{"compound": "NbP2", "space_group": "C2/m", "system": "(100) surface, 11.6 Å film", "method": "GGA-PBE", "computed energy band gap [eV]": 0.0}
{"compound": "rutile MgF2", "expt.": "band gap 12.4 eV (reflectance)", "method": "HSE06@PBE", "computed energy band gap [eV]": 9.1}
{"compound": "vacancy-ordered double perovskite Cs2WCl6", "system": "(111) face, 18.3 Å thick layer", "method": "r²SCAN", "computed energy band gap [eV]": 0.0}
{"compound": "rhombohedral In2O3", "expt.": "optical gap 3.7 eV (corundum (α))", "method": "GGA-PBE", "computed energy band gap [eV]": 1.2}
{"compound": "ferroelectric orthorhombic ZrO2", "system": "(100) face, 7.9 Å thick layer", "expt.": "bulk ZrO2 (phase not stated): band gap 5.8 eV", "method": "HSE06@PBE", "computed energy band gap [eV]": 5.5}
{"compound": "Ga3P2As", "space_group": "Imm2", "system": "(010) face, 5.8 Å thick layer", "method": "PBE+SOC", "computed energy band gap [eV]": 0.2}
{"compound": "Ag4Al", "space_group": "R-3m", "method": "GGA-PBEsol", "computed energy band gap [eV]": 0.0}
{"compound": "IrCuAl2", "space_group": "P63mc", "system": "(10-10) surface, 3.6 Å film", "method": "revPBE", "computed energy band gap [eV]": 0.0}
{"compound": "CsRbAg2F6", "space_group": "I422", "method": "MS2", "computed energy band gap [eV]": 0.0}
{"compound": "monoclinic GeP", "system": "nanosheet, 1 layer thick", "expt.": "bulk GeP (C2/m): band gap 0.9 eV", "method": "PBE0@PBE", "computed energy band gap [eV]": 3.1}
{"compound": "alpha-cristobalite SiO2", "space_group": "P41212", "system": "(001) surface, 7.0 Å film", "expt.": "bulk SiO2 (amorphous, fused silica): band gap 9.0 eV (298 K)", "method": "HSE06@PBE", "computed energy band gap [eV]": 5.4}
{"compound": "Pd4Au3Ag2In3", "space_group": "Imm2", "system": "(010) face, 12.6 Å thick layer", "method": "vdW-DF-cx", "computed energy band gap [eV]": 0.0}
{"compound": "YAl5N6", "space_group": "C2/m", "method": "HSE", "computed energy band gap [eV]": 3.1}
{"compound": "MgHgSi2S5O", "space_group": "P1", "method": "r²SCAN+D3(BJ)", "computed energy band gap [eV]": 1.1}
{"compound": "Sr2HfSiO6", "space_group": "Fm-3m", "system": "(110) face, 8.2 Å thick layer", "method": "HSE06@PBE", "computed energy band gap [eV]": 2.8}
{"compound": "Ga2AlP3", "space_group": "I-4m2", "system": "(100) face, 5.8 Å thick layer", "method": "HSE06@PBE", "computed energy band gap [eV]": 1.1}